Relaxed structures from a DFT study of interstitial Ar in BeO (P63mc)

They can include metastable forms and reference structures, such as a clean host or a free molecule. Learned potentials proposed many of the starting structures, and made any amorphous part.

A periodic cell (ArBe52O52), relaxed in r2SCAN with forces of up to 0.29 eV/Å left:
105
Lattice="6.7271 6.991 0 -2.6908 9.3213 0 4.0363 2.3303 8.741" pbc="T T T"
Be 3.998 8.594 0.003
Ar 4.087 13.523 0.491
O 1.358 3.899 1.626
O -0.036 6.209 1.634
O 2.708 6.228 1.638
O 1.333 8.545 1.647
O 6.73 8.57 1.631
O 0.024 10.906 1.648
O 2.692 10.918 1.641
O 5.38 10.917 1.626
O 1.401 13.219 1.626
O 5.403 6.249 1.656
O -1.358 8.575 1.664
O 4.019 8.583 1.65
Be 1.351 5.446 2.148
Be 2.713 3.138 2.165
Be 4.076 5.453 2.163
Be -0.025 7.775 2.166
Be 2.688 7.782 2.167
Be 5.385 7.799 2.169
Be -1.338 10.132 2.165
Be 1.346 10.106 2.177
Be 4.037 10.14 2.171
Be 6.736 10.113 2.167
Be 2.657 12.422 2.368
Be 5.412 12.406 2.364
Be 4.031 14.857 2.397
O 4.038 13.214 2.561
O 2.674 3.137 3.807
O 1.377 5.438 3.785
O 4.065 5.44 3.814
O -0.007 7.767 3.849
O 2.689 7.778 3.837
O 5.375 7.812 3.814
O 8.086 7.813 3.803
O 1.337 10.066 3.84
O 4.044 10.129 3.809
O 6.74 10.084 3.816
O 5.53 12.335 3.963
O 2.537 12.352 3.971
O 4.028 14.952 3.98
Be 4.037 13.213 4.206
Be 1.34 3.885 4.339
Be 2.711 6.184 4.295
Be 1.336 8.537 4.332
Be 4.06 8.588 4.307
Be -0.007 10.912 4.328
Be 3.997 3.886 4.412
Be 5.359 6.278 4.407
Be 6.739 8.556 4.35
Be 5.415 10.842 4.407
Be 2.684 10.855 4.391
Be 6.779 13.172 4.362
Be 5.381 15.619 4.373
O 2.706 6.154 5.921
O 4.099 8.566 5.944
O 9.387 8.594 5.941
O 4.026 3.893 6.05
O 5.35 6.243 6.046
O 6.742 8.556 6.011
O 5.384 10.844 6.044
O 2.747 10.879 5.985
O 8.058 10.882 5.995
O 4.056 13.231 6.002
O 6.742 13.164 5.968
O 5.355 15.594 5.989
O 1.353 8.522 6.123
Be 2.91 7.661 6.35
Be 6.521 14.665 6.386
Be 8.094 7.809 6.537
Be 4.035 10.098 6.547
Be 1.347 10.313 6.513
Be 5.361 12.405 6.52
Be 8.075 12.405 6.513
Be 2.724 12.46 6.538
Be 4.012 14.771 6.523
Be 2.676 3.14 6.564
Be 4.045 5.421 6.562
Be 5.423 7.788 6.551
Be 6.73 10.102 6.557
Be 8.087 14.997 7.626
O 2.87 7.575 7.932
O 1.337 10.682 7.969
O 6.574 14.585 7.964
O 4.068 5.426 8.205
O 6.746 5.483 8.19
O 5.417 7.791 8.199
O 8.122 7.794 8.188
O 3.992 10.081 8.196
O 6.717 10.107 8.207
O 9.343 10.237 8.209
O 5.366 12.387 8.198
O 8.061 12.467 8.18
O 2.771 12.551 8.203
Be 4.054 3.906 8.72
Be 5.403 6.226 8.721
Be 4.045 8.523 8.699
Be 6.756 8.558 8.732
Be 9.429 8.693 8.701
Be 5.352 10.856 8.73
Be 2.682 11.013 8.689
Be 6.677 13.162 8.718
Be 9.467 13.157 8.715
Be 4.071 13.256 8.731
Be 5.399 15.547 8.694

A periodic cell (ArBe112O112), relaxed in r2SCAN:
225
Lattice="-1.3454 11.6517 -4.3705 -9.4179 6.991 4.3705 9.4179 -2.3303 8.741" pbc="T T T"
O -1.353 8.588 -2.712
O -0.045 10.857 -2.711
O -4.005 13.189 -2.71
Be -1.296 10.065 -1.91
Be -2.696 12.498 -1.907
O -2.697 10.878 -1.608
O 0.002 3.128 -0.547
O -1.351 5.439 -0.542
O 0.014 7.726 -0.534
O -2.696 7.775 -0.514
O 1.385 10.103 -0.536
O -5.38 12.428 -0.514
O -6.733 14.763 -0.543
O -4.246 9.979 -0.321
O -1.147 9.978 -0.322
O -2.696 12.67 -0.319
Be -0.025 1.574 -0.047
Be -1.352 3.893 -0.008
Be -2.693 6.217 -0.001
Be 0.004 6.198 -0.003
Be 1.337 8.544 -0.011
Be -2.697 10.87 -0.034
Be -6.732 13.209 -0.007
Be -8.076 15.535 -0.013
Be -9.42 17.844 -0.048
Be -4.079 8.484 0.081
Be -1.312 8.482 0.081
Be -5.458 10.872 0.078
Be 0.066 10.87 0.078
Be -4.075 13.276 0.076
O -4.037 3.879 1.642
O -1.349 3.881 1.646
O 1.338 3.879 1.647
O -5.373 6.205 1.643
O 2.684 6.217 1.642
O 1.326 8.547 1.645
O -6.723 8.553 1.643
O 3.974 8.57 1.561
O -8.083 10.894 1.642
O 2.692 10.887 1.641
O -9.431 13.214 1.64
O -6.749 13.216 1.642
O -8.087 15.543 1.639
O -5.398 15.549 1.643
O -0.04 1.536 1.661
O -2.69 6.202 1.653
O 0 6.203 1.652
O -4.042 8.504 1.711
O -1.351 8.504 1.711
O -5.424 10.893 1.706
O -2.696 10.87 1.656
O 0.033 10.892 1.706
O -4.08 13.232 1.706
O -1.31 13.232 1.706
Be 4.026 10.112 2.144
Be 1.311 0.761 2.195
Be -2.694 3.106 2.186
Be -0.005 3.104 2.187
Be 2.675 3.094 2.179
Be -4.032 5.433 2.181
Be -1.347 5.432 2.184
Be 1.34 5.433 2.181
Be 4.017 5.409 2.161
Be -2.696 7.747 2.219
Be -5.392 7.759 2.2
Be -0.003 7.755 2.203
Be 2.656 7.774 2.166
Be -6.747 10.102 2.2
Be -4.048 10.094 2.175
Be -1.344 10.095 2.175
Be 1.355 10.101 2.199
Be -8.085 12.441 2.179
Be -5.415 12.439 2.203
Be -2.695 12.43 2.152
Be 0.024 12.437 2.201
Be -9.431 14.765 2.183
Be -6.747 14.764 2.168
Be -4.052 14.777 2.186
Be -8.086 17.095 2.181
O 5.229 7.686 3.55
O 4.034 0.787 3.824
O 2.689 3.107 3.829
O 5.382 3.121 3.821
O -2.719 3.153 3.839
O 0.021 3.152 3.84
O -6.715 5.439 3.822
O -1.346 5.447 3.834
O 4.026 5.423 3.817
O -4.045 5.453 3.832
O 1.352 5.45 3.83
O -8.104 7.756 3.809
O -5.406 7.768 3.843
O 0.003 7.768 3.844
O 2.674 7.775 3.821
O -6.749 10.085 3.843
O -4.046 10.096 3.836
O -1.344 10.097 3.834
O 1.363 10.094 3.841
O 4.058 10.091 3.808
O -8.075 12.421 3.831
O -5.409 12.422 3.834
O -2.695 12.417 3.8
O 0.019 12.422 3.833
O -6.74 14.755 3.811
O -4.041 14.772 3.837
O 1.334 0.774 3.857
O -2.7 7.763 3.857
Be 5.358 6.225 4.32
Be 4.032 8.528 4.324
Be -2.694 10.867 4.349
Be -4.045 13.174 4.306
Be -1.344 13.174 4.306
Be -5.417 15.558 4.306
Be 4.044 -0.765 4.354
Be 0.03 1.623 4.447
Be 2.686 1.556 4.361
Be 5.374 1.573 4.351
Be -4.051 3.907 4.361
Be -1.348 3.895 4.364
Be 1.355 3.904 4.361
Be 4.033 3.884 4.357
Be -5.389 6.22 4.364
Be -2.694 6.216 4.368
Be 0 6.219 4.363
Be 2.692 6.222 4.356
Be -6.754 8.535 4.371
Be -4.051 8.546 4.364
Be -1.349 8.546 4.362
Be 1.346 8.546 4.37
Be -8.078 10.877 4.37
Be -5.396 10.863 4.36
Be 0.008 10.866 4.359
Be 2.708 10.87 4.366
Be -6.74 13.207 4.36
Ar 6.728 8.555 5.088
O -4.053 13.148 5.932
O -1.336 13.146 5.932
O 2.704 1.563 6.01
O 5.375 1.58 6.004
O -1.349 3.888 6.021
O 1.354 3.899 6.013
O 4.041 3.898 6.005
O 6.724 3.911 6.01
O -5.4 6.222 6.007
O -2.695 6.22 6.013
O -0.001 6.221 6.01
O 2.699 6.227 6.006
O 5.382 6.259 6.027
O -6.758 8.531 6.02
O -4.054 8.546 6.012
O 1.353 8.547 6.012
O 4.072 8.531 6.03
O -1.349 8.551 6.008
O -5.4 10.857 6.011
O -2.696 10.866 6.005
O 0.011 10.86 6.011
O 2.71 10.866 6.017
O 1.349 13.2 6.011
O -2.694 15.543 6.017
Be -4.21 14.664 6.362
Be -1.178 14.663 6.362
Be 4.039 0.787 6.544
Be 6.706 0.813 6.532
Be 2.701 3.112 6.534
Be 5.381 3.129 6.545
Be 8.063 3.125 6.547
Be -1.347 5.445 6.532
Be -4.052 5.45 6.527
Be 1.356 5.452 6.528
Be -5.4 7.77 6.545
Be -2.699 7.782 6.529
Be -0.002 7.781 6.532
Be -4.045 10.097 6.541
Be -1.347 10.099 6.541
Be 1.357 10.094 6.548
Be -2.695 12.414 6.511
Be 0.014 12.4 6.533
Be 2.698 12.421 6.549
Be 0.009 3.125 6.556
Be 4.04 5.446 6.55
Be 6.723 5.471 6.563
Be 2.696 7.776 6.553
Be 4.062 10.087 6.565
Be 5.322 7.738 6.83
Be -2.697 15.541 7.629
O 8.065 -1.369 7.919
O -1.196 14.67 7.919
O 4.045 0.772 8.197
O 6.712 0.799 8.191
O -0.001 3.12 8.207
O 2.699 3.092 8.177
O 5.382 3.111 8.197
O -1.347 5.449 8.19
O 1.352 5.448 8.164
O 4.013 5.398 8.205
O -4.041 5.455 8.162
O -2.7 7.794 8.173
O -0.018 7.792 8.174
O 2.64 7.775 8.206
O -1.353 10.113 8.194
O 1.341 10.104 8.198
O 0.004 12.413 8.19
O -2.694 12.455 8.176
Be 6.741 -0.754 8.694
Be 2.7 1.547 8.729
Be 5.378 1.562 8.734
Be -1.348 3.895 8.69
Be 1.377 3.901 8.677
Be 4.031 3.868 8.729
Be -2.716 6.245 8.669
Be 0.023 6.242 8.671
Be 2.692 6.22 8.727
Be -1.358 8.561 8.716
Be 1.323 8.555 8.728
Be -2.695 10.896 8.727
Be -0.002 10.876 8.731
Be -1.327 13.214 8.691
O 1.403 3.906 10.301
O -2.736 6.265 10.295
O 0.041 6.263 10.297
O -1.356 8.558 10.374
Be -1.348 5.641 10.733
Be 2.719 3.105 10.907
Be 1.353 5.449 10.885
Be 0.004 7.803 10.905

A periodic cell (ArBe112O112, charge +2), relaxed in r2SCAN with forces of up to 0.12 eV/Å left:
225
Lattice="-1.3454 11.6517 -4.3705 -9.4179 6.991 4.3705 9.4179 -2.3303 8.741" pbc="T T T"
Ar -2.547 10.96 -2.979
O -1.317 8.538 -2.71
O 0.076 10.869 -2.722
O -4.029 13.237 -2.707
Be -0.918 9.885 -2.023
Be -2.663 12.909 -2.02
O -3.485 10.416 -0.962
O -0.003 3.125 -0.538
O -1.351 5.445 -0.534
O -2.726 7.783 -0.519
O -0.003 7.765 -0.536
O -1.181 10.108 -0.504
O 1.4 10.101 -0.538
O -5.387 12.395 -0.517
O -2.603 12.57 -0.5
O -6.725 14.754 -0.533
O -4.624 9.762 -0.427
Be 0.011 1.587 -0.037
Be -1.35 3.896 -0.004
Be -2.695 6.194 0.005
Be 0 6.211 0.006
Be -1.345 8.526 0.042
Be 1.356 8.543 0.003
Be 0.115 10.905 0.044
Be -2.443 11.019 0.029
Be -6.75 13.215 0.003
Be -4.053 13.22 0.043
Be -8.069 15.529 -0.006
Be -4.135 8.313 0.096
Be -5.633 10.908 0.096
O 1.367 3.919 1.646
O 2.692 6.226 1.648
O 1.336 8.549 1.648
O 4.013 8.554 1.627
O -2.688 10.877 1.603
O -9.421 13.192 1.647
O -6.734 13.207 1.649
O 0.03 1.626 1.65
O -4.051 3.892 1.65
O -1.346 3.896 1.657
O -5.389 6.194 1.66
O -2.696 6.211 1.652
O -0.002 6.22 1.652
O -6.74 8.539 1.653
O -4.054 8.501 1.686
O -1.355 8.542 1.66
O -8.095 10.882 1.658
O -5.428 10.884 1.685
O 0.017 10.88 1.666
O 2.696 10.878 1.651
O -4.043 13.204 1.664
O -1.329 13.216 1.671
O -8.066 15.534 1.654
O -5.377 15.533 1.654
Be 1.385 0.802 2.201
Be 2.702 3.119 2.182
Be -2.727 3.175 2.189
Be 0.049 3.201 2.185
Be -4.043 5.441 2.192
Be 4.022 5.424 2.173
Be -1.347 5.454 2.192
Be 1.353 5.464 2.188
Be -5.409 7.746 2.212
Be -2.693 7.753 2.211
Be -0.003 7.769 2.191
Be 2.67 7.772 2.177
Be -6.762 10.089 2.211
Be -4.056 10.087 2.169
Be -1.335 10.091 2.193
Be 1.357 10.098 2.196
Be 4.029 10.108 2.173
Be -8.076 12.425 2.19
Be -5.399 12.435 2.206
Be -2.691 12.437 2.188
Be 0.014 12.427 2.2
Be -9.381 14.697 2.186
Be -6.719 14.754 2.185
Be -4.036 14.763 2.191
Be -7.969 17.09 2.182
Be 6.733 8.551 3.516
O 1.377 0.797 3.843
O 4.046 0.784 3.832
O -2.695 3.111 3.838
O 2.695 3.118 3.831
O 5.381 3.117 3.832
O 0.027 3.157 3.836
O -6.717 5.43 3.832
O -4.033 5.435 3.838
O -1.348 5.443 3.838
O 4.03 5.438 3.827
O 1.349 5.457 3.838
O -8.084 7.764 3.833
O -5.395 7.763 3.844
O -2.696 7.764 3.843
O -0.008 7.77 3.834
O 2.682 7.772 3.829
O 5.356 7.757 3.755
O -6.74 10.093 3.844
O -4.041 10.097 3.815
O -1.352 10.095 3.827
O 1.349 10.095 3.839
O 4.046 10.098 3.836
O -8.075 12.436 3.835
O -5.391 12.43 3.838
O -2.697 12.416 3.819
O -0.004 12.41 3.835
O -6.728 14.757 3.829
O -4.036 14.759 3.851
Be -8.043 6.211 4.332
Be 5.37 6.201 4.334
Be 4.015 8.548 4.337
Be -1.35 13.178 4.347
Be 4.069 -0.766 4.372
Be 0.084 1.641 4.416
Be 2.721 1.571 4.372
Be 5.381 1.564 4.365
Be -4.041 3.89 4.377
Be -1.342 3.902 4.378
Be 1.366 3.915 4.375
Be 4.037 3.881 4.359
Be -5.369 6.214 4.367
Be -2.69 6.216 4.376
Be -0.005 6.221 4.371
Be 2.686 6.221 4.365
Be -6.728 8.546 4.376
Be -4.041 8.545 4.365
Be -1.354 8.544 4.369
Be 1.329 8.547 4.363
Be -8.069 10.892 4.368
Be -5.385 10.873 4.363
Be -2.698 10.865 4.362
Be -0.004 10.863 4.369
Be 2.688 10.872 4.374
Be -6.731 13.21 4.371
Be -4.042 13.189 4.351
Be 1.334 13.175 4.372
Be -5.395 15.543 4.351
O 6.706 -0.751 5.992
O 2.693 1.545 6.018
O 5.375 1.561 6.019
O -1.347 3.882 6.027
O 1.343 3.881 6.026
O 4.021 3.853 6.01
O 6.72 3.898 6.027
O -5.345 6.222 6.013
O -2.684 6.215 6.023
O -0.012 6.215 6.023
O 2.676 6.21 6.032
O 5.338 6.175 6.008
O -1.363 8.55 6.013
O 1.304 8.548 6.01
O 3.978 8.531 6.01
O -6.72 8.552 6.022
O -4.039 8.553 6.012
O -5.38 10.874 6.013
O -2.696 10.874 6.011
O -0.005 10.865 6.019
O 2.696 10.864 6.029
O -4.044 13.185 5.996
O -1.342 13.173 5.99
O 1.341 13.189 6.023
O -2.693 15.537 6.111
Be 6.711 0.801 6.548
Be -2.7 7.775 6.546
Be -0.039 7.772 6.548
Be -4.036 10.1 6.55
Be -2.694 12.414 6.538
Be 0.006 12.403 6.547
Be -4.138 14.703 6.474
Be -1.245 14.692 6.461
Be 4.037 0.777 6.557
Be -0.003 3.115 6.567
Be 2.679 3.081 6.553
Be 5.375 3.102 6.555
Be 8.061 3.109 6.555
Be 3.972 5.349 6.56
Be -4.014 5.439 6.551
Be -1.35 5.438 6.554
Be 1.321 5.429 6.551
Be 6.712 5.436 6.572
Be 4.98 7.538 6.648
Be -5.365 7.779 6.552
Be 2.578 7.761 6.56
Be -1.356 10.096 6.55
Be 1.331 10.096 6.555
Be 4.026 10.09 6.573
Be 2.685 12.421 6.557
O 8.073 -1.497 8.098
O -1.301 14.734 8.096
O 4.035 0.766 8.21
O 6.723 0.783 8.206
O -0.019 3.1 8.225
O 2.663 3.057 8.201
O 5.374 3.094 8.208
O 3.944 5.307 8.216
O -4.027 5.438 8.196
O -1.359 5.427 8.22
O 1.306 5.417 8.196
O -2.707 7.775 8.195
O -0.06 7.771 8.197
O 2.53 7.756 8.216
O -1.359 10.106 8.204
O 1.327 10.101 8.207
O -2.691 12.44 8.202
O 0 12.424 8.203
Be 6.723 -0.759 8.71
Be 5.373 1.547 8.737
Be -1.354 3.882 8.724
Be 1.342 3.869 8.718
Be -2.705 6.229 8.716
Be -0.016 6.222 8.716
Be 2.621 6.176 8.748
Be -1.38 8.553 8.734
Be 1.249 8.551 8.749
Be -2.697 10.878 8.74
Be -0.014 10.872 8.734
Be -1.336 13.195 8.706
Be 3.993 3.801 8.751
O 1.368 3.882 10.363
O 0.009 6.238 10.362
O -1.361 8.553 10.39
Be -1.352 5.562 10.834
Be 2.704 3.087 10.923
Be 1.34 5.436 10.912
Be -0.011 7.793 10.922

A periodic cell (ArBe112O112, charge -2), relaxed in r2SCAN:
225
Lattice="-1.3454 11.6517 -4.3705 -9.4179 6.991 4.3705 9.4179 -2.3303 8.741" pbc="T T T"
O -2.373 11.198 -2.781
O -1.389 8.546 -2.725
O 0.06 10.88 -2.708
O -4.037 13.176 -2.581
Be -1.333 10.151 -2.199
Be -2.477 12.566 -2.065
O 0.022 3.129 -0.528
O -1.331 5.416 -0.509
O -2.711 7.743 -0.528
O -0.018 7.767 -0.53
O -1.373 10.1 -0.513
O 1.333 10.09 -0.533
O -2.666 12.448 -0.456
O -5.413 12.452 -0.456
O -6.735 14.779 -0.508
Be 0.031 1.577 -0.017
Be -1.362 3.846 0.008
Be -2.69 6.191 0.003
Be -0.007 6.211 0.012
Be -1.376 8.538 -0.002
Be 1.331 8.543 0.009
Be -0.012 10.861 0.011
Be 2.676 10.87 -0.012
Be -4.039 13.213 0.042
Be -8.093 15.544 0.014
Be -5.387 15.543 0.02
Be -9.45 17.857 0.003
Be -6.758 13.232 0.054
Be -4.035 8.493 0.152
Be -5.42 10.901 0.166
Be -2.655 10.897 0.166
O -4.038 10.123 0.252
O 2.683 6.224 1.64
O 4.037 8.534 1.63
O 2.662 10.872 1.609
O 0.097 1.678 1.67
O -4.038 3.877 1.672
O -1.343 3.875 1.677
O 1.367 3.925 1.669
O -5.394 6.186 1.666
O -2.678 6.183 1.667
O -0.001 6.214 1.663
O -6.708 8.545 1.665
O -1.356 8.536 1.667
O 1.336 8.543 1.652
O -8.089 10.878 1.662
O 0.01 10.858 1.664
O -9.418 13.196 1.664
O -6.753 13.24 1.683
O -4.039 13.204 1.687
O -1.328 13.233 1.685
O -8.091 15.538 1.662
O -5.387 15.535 1.665
O -4.032 8.401 1.78
O -2.564 10.944 1.796
O -5.51 10.95 1.796
Be -4.037 10.101 1.98
Be 4.018 5.408 2.149
Be 4.014 10.108 2.122
Be 1.382 0.785 2.19
Be -2.692 3.111 2.212
Be 2.7 3.106 2.19
Be 0.039 3.171 2.208
Be -4.035 5.431 2.193
Be -1.341 5.427 2.196
Be 1.359 5.461 2.203
Be -5.392 7.729 2.237
Be -2.675 7.725 2.238
Be -0.001 7.767 2.196
Be 2.701 7.771 2.212
Be -6.764 10.099 2.242
Be -1.312 10.087 2.244
Be 1.348 10.089 2.191
Be -8.081 12.432 2.204
Be -0.006 12.404 2.205
Be -5.414 12.461 2.248
Be -2.666 12.456 2.248
Be -9.453 14.763 2.184
Be -6.748 14.776 2.203
Be -4.039 14.759 2.2
Be -8.066 17.087 2.191
O 3.964 5.353 3.749
O 5.384 7.553 3.728
O 3.926 10.194 3.694
O 4.033 0.766 3.834
O 2.673 3.073 3.836
O 5.382 3.076 3.839
O -6.725 5.437 3.848
O -4.034 5.437 3.849
O 1.34 5.436 3.848
O -8.052 7.769 3.843
O -0.001 7.76 3.843
O 2.675 7.756 3.818
O -4.038 10.088 3.829
O 1.325 10.102 3.846
O -8.073 12.437 3.848
O -6.739 14.77 3.841
O -4.039 14.76 3.836
O 1.338 0.766 3.85
O -2.692 3.117 3.87
O 0.005 3.119 3.863
O -1.343 5.433 3.851
O -5.392 7.75 3.875
O -2.672 7.746 3.875
O -6.748 10.085 3.876
O -1.33 10.074 3.876
O -5.393 12.447 3.868
O -2.684 12.443 3.868
O -0.01 12.419 3.85
Be 5.384 6.03 4.266
Be 2.723 6.235 4.347
Be 5.383 10.543 4.347
Be 2.685 1.535 4.379
Be 5.384 1.531 4.379
Be 0.024 1.573 4.426
Be 4.027 3.847 4.381
Be -1.341 3.889 4.39
Be 1.358 3.891 4.381
Be -5.388 6.206 4.39
Be -2.686 6.206 4.39
Be 0.012 6.214 4.377
Be -6.726 8.535 4.394
Be -1.333 8.529 4.395
Be 1.375 8.536 4.373
Be -4.033 8.553 4.357
Be 4.246 8.704 4.361
Be 6.505 8.703 4.363
Be -8.071 10.888 4.392
Be -5.369 10.855 4.351
Be -2.707 10.851 4.351
Be -0.008 10.867 4.394
Be 2.66 10.9 4.353
Be -6.735 13.218 4.385
Be -4.037 13.197 4.375
Be -1.342 13.212 4.387
Be 1.331 13.209 4.386
Be -5.385 15.531 4.375
Be -2.69 15.531 4.375
O 5.384 5.508 5.716
Be 5.377 9.207 5.837
O 2.662 1.506 6.027
O 5.38 1.498 6.025
O 3.952 3.714 6.037
O 6.811 3.71 6.039
O -1.347 3.883 6.034
O 1.342 3.887 6.029
O -5.367 6.202 6.036
O -2.683 6.2 6.035
O 0.01 6.208 6.027
O 2.737 6.223 6.013
O -6.705 8.541 6.038
O -4.032 8.528 6.024
O -1.354 8.526 6.036
O 1.282 8.552 6.033
O 3.714 8.873 5.96
O -5.381 10.845 6.003
O -2.693 10.839 6.004
O -0.029 10.88 6.039
O 2.591 11.004 6.04
O -4.036 13.155 5.98
O -1.34 13.207 6.011
O 1.313 13.235 6.036
O -2.692 15.524 5.999
Be 4.052 5.284 6.49
Be 6.714 5.281 6.492
Be 1.383 5.449 6.546
Be 2.676 7.826 6.543
Be -2.673 12.394 6.52
Be -4.035 14.694 6.532
Be 6.733 0.734 6.594
Be 4.025 0.758 6.556
Be 2.647 3.043 6.575
Be 5.382 3.044 6.553
Be 8.111 3.028 6.581
Be 0.007 3.125 6.573
Be -4.03 5.432 6.566
Be -1.332 5.434 6.563
Be -5.369 7.762 6.558
Be -2.693 7.76 6.559
Be -0.01 7.763 6.562
Be -4.037 10.084 6.551
Be -1.359 10.082 6.563
Be 1.303 10.113 6.562
Be -0.018 12.435 6.574
Be 2.649 12.497 6.576
Be -1.357 14.76 6.584
Be 3.818 10.24 6.677
Ar 5.38 7.438 6.784
O 8.185 -1.463 8.063
O -2.617 12.341 8.12
O 4.008 0.801 8.207
O 6.728 0.773 8.222
O 0.004 3.116 8.212
O 2.67 3.096 8.224
O 5.38 3.088 8.216
O -4.038 5.433 8.204
O -1.332 5.434 8.201
O 1.373 5.44 8.195
O 4.058 5.416 8.212
O -2.688 7.755 8.204
O 0.012 7.758 8.207
O 2.715 7.777 8.228
O -1.329 10.057 8.208
O 1.346 10.098 8.223
O 0.008 12.416 8.22
O -1.323 14.738 8.188
Be 5.399 1.519 8.74
Be 4.036 3.866 8.745
Be -2.685 6.209 8.732
Be 0.029 6.212 8.724
Be 2.725 6.214 8.737
Be -1.373 13.22 8.718
Be 1.348 3.891 8.752
Be -1.337 8.519 8.753
Be 1.352 8.539 8.752
Be -2.679 10.834 8.753
Be -0.011 10.867 8.752
O 0.043 6.214 10.349
O 1.343 3.896 10.394
O -2.685 6.2 10.352
O -1.323 8.484 10.4
Be 2.669 3.116 10.941
Be -1.313 5.446 10.862
Be 1.357 5.437 10.928
Be 0.009 7.746 10.932
